Calculated properties

La2CoSi [P63/mmc] | r2SCAN meta-GGA | formation energy per atom -0.43 eV atom⁻¹
triclinic Nb₄SnMn₃Y₄Ca₄O₂₄ [P1] | r2SCAN meta-GGA | formation energy per atom -3.04 eV atom⁻¹
rhombohedral Sc₆SeO₁₂ [R3̄] | r2SCAN meta-GGA | formation energy per atom -3.20 eV atom⁻¹
orthorhombic ZnCuNiLiSb₂ [I2₁2₁2₁] | r2SCAN+rVV10 | formation energy per atom -0.18 eV atom⁻¹
tetragonal Nb₂O₅ [P4₁2₁2] | r2SCAN meta-GGA | formation energy per atom -2.89 eV atom⁻¹ [experimental value: Nb2O5 (phase not stated): formation enthalpy = -1900 kJ/mol (298 K)]
Sc5Al3 [P63/mcm] | DFT (PBEsol) | formation energy per atom -0.30 eV atom⁻¹
hexagonal InHf₃B₅ [P6̄m2] | DFT (PBEsol) | formation energy per atom -0.92 eV atom⁻¹
cubic TaCaN₂ [Fd3̄m] | r2SCAN meta-GGA | formation energy per atom -1.42 eV atom⁻¹ [experimental value: TaCaN2 (R-3m): formation enthalpy = -643.7 kJ/mol (powder, high-temperature oxide melt drop solution calorimetry)]
In31MoO32 [P4mm] | r2SCANh | formation energy per atom -1.53 eV atom⁻¹
monoclinic CuK₄Rb₁₃C₁₈O₁₈N₁₈ [C2] | r2SCAN meta-GGA | formation energy per atom -1.07 eV atom⁻¹
triclinic Mo₅KSe₂S₈ [P1̄] | revTPSS | formation energy per atom -0.83 eV atom⁻¹
tetragonal Ac₂TeSe₂ [I4̄2d] | r2SCAN meta-GGA | formation energy per atom -2.21 eV atom⁻¹